DFT results

Crystal & Symmetry & Case & expt. & Method & Remark & Highest zone-center phonon frequency [cm-1] \\
\hline
α-gallium mononitride & - & (11$\bar{2}$0)-plane biaxial strain: +3% & unstrained GaN (P63mc): highest zone-centre phonon 692 cm⁻¹ (300 K, inelastic x-ray scattering) & r²SCAN & without LO-TO splitting & 649 \\
rock-salt ZrC & Fm-3m & -2% uniaxial strain along [111] & unstrained ZrC (Fm-3m): zone-centre TO phonon 13 THz, or 434 cm⁻¹ (zone-centre optical mode, TO and LO not distinguished) & CHGNet 0.3.0 (machine-learned potential) & without LO-TO splitting & 281 \\
Y$_2$CBr$_2$ & #166 & - & - & rVV10 & without LO-TO splitting & 488 \\
tetragonal tungstia & #129 & +3% [001]/[110] shear strain & - & PET-OMat-S (machine-learned potential) & without LO-TO splitting & 983 \\
Ga$_4$BAs$_4$Sb & #160 & - & - & GGA-PBEsol & without LO-TO splitting & 603 \\
GaNi$_4$Lu & #216 & - & - & PET-OMat-S (machine-learned potential) & without LO-TO splitting & 345 \\
AuTi$_2$Hf & #123 & fixed HfZr$_2$Au cell & - & HISS & without LO-TO splitting & 190 \\
InY$_3$N & #221 & under biaxial strain of +2.25% in the (001) plane, other dimensions fixed & - & PET-OMat-S (machine-learned potential) & without LO-TO splitting & 394 \\
NiTa & #129 & - & - & AM05 & without LO-TO splitting & 228 \\
AgHSe & Aem2 & +3% biaxial strain in the (100) plane & - & optB88-vdW & without LO-TO splitting & 2235 \\
Au$_3$Mg$_5$ & #65 & - & - & PET-OMat-S (machine-learned potential) & without LO-TO splitting & 316 \\
Pd$_2$Pt & #164 & (0001)-plane biaxial strain: +3% & - & optB88-vdW & without LO-TO splitting & 194 \\
InAl3P3Bi & P3m1 & - & - & GGA-PBEsol & without LO-TO splitting & 423 \\
CdBeSSe & P-4m2 & - & - & GGA-PBEsol & without LO-TO splitting & 539 \\
AuRb$_2$I & #160 & - & - & r²SCAN & without LO-TO splitting & 90 \\
In$_3$AuBa$_2$ & #8 & (001)-plane biaxial strain: +1.5% & - & CHGNet 0.3.0 (machine-learned potential) & without LO-TO splitting & 74 \\
BaGeS$_2$ & #6 & - & - & r²SCAN & without LO-TO splitting & 354 \\
HOF & #19 & - & - & r²SCAN+D3(BJ) & without LO-TO splitting & 3417 \\
CdMg3SeTe3 & Amm2 & - & - & PET-OMat-S+D3(BJ) (machine-learned potential) & without LO-TO splitting & 289 \\
CuNa$_2$PS$_4$ & #82 & - & - & GGA-PBEsol & without LO-TO splitting & 508 \\
AgRh$_2$Zr & #123 & - & - & HSE & without LO-TO splitting & 212 \\
WNi3Zn2 & P4/mmm & - & - & GGA-PBEsol & without LO-TO splitting & 263 \\
AlCo$_2$Cr & #225 & - & - & HSE & without LO-TO splitting & 353 \\
antiperovskite SnCa$_3$O & - & (110)-plane biaxial strain: +0.75% & - & optPBE-vdW & without LO-TO splitting & 289 \\